First-principles data

Calculations on Ti2V3C4 (space group C2/m) (at 12 GPa) with PBEsol yield a lowest optical phonon at the zone centre (negative if imaginary) of 237.7 cm⁻¹.
With r2SCAN, we obtain for rhombohedral ordered In0.375Ga0.625P0.25As0.75 (space group No. 160) (biaxial ε∥ = +0.8%, (0001) plane) a lowest optical phonon at the zone centre (negative if imaginary) of 27.54 cm⁻¹.
With r2SCAN, we obtain for orthorhombic ordered Ga0.5Al0.5N (space group No. 25) a lowest optical phonon at the zone centre (negative if imaginary) of 125.0 cm⁻¹, a mean electronic relative permittivity of 4.804 and a long-wavelength refractive index (mean over directions) of 2.192. Experimentally, Ga0.5Al0.5N (alloy, P63mc) has an electronic permittivity of 4.4 (film, in the basal plane, infrared ellipsometry).
Calculations on trigonal titanium ruthenium aluminum nitride Ti3RuAl2N2 (space group No. 156) with PBEsol yield a lowest optical phonon at the zone centre (negative if imaginary) of 85.62 cm⁻¹, a resistivity from phonons at 300 K (in the basal plane) of 79.86 μΩ cm, a resistivity from phonons at 300 K (along c) of 221.6 μΩ cm, an electron-phonon coupling constant λ of 1.000 and an electrons' mean free path at 300 K of 2.311 nm.